Computed values

| Compound | Space group | Case | Functional | Result | observed |
|---|---|---|---|---|---|
| ordered CdSe₀.₇₅S₀.₂₅ | P-43m, no. 215 | - | HSE06 | computed Eg 1.70 eV | - |
| Ti | P6/mmm, no. 191 | at 2 GPa | optB88-vdW | atomic volume 16.5 Å³ per atom | Ti (P63/mmc) at ambient pressure: volume = 17.64 Å³/atom (diffraction) |
| HfV2O6 | C222 | spins alternating (110) planes | rSCAN | largest atomic spin magnetic moment 0.605 μ_B | - |
| CoCu | R-3m | - | rev-vdW-DF2 | magnetic moment 0.76 μB/atom | - |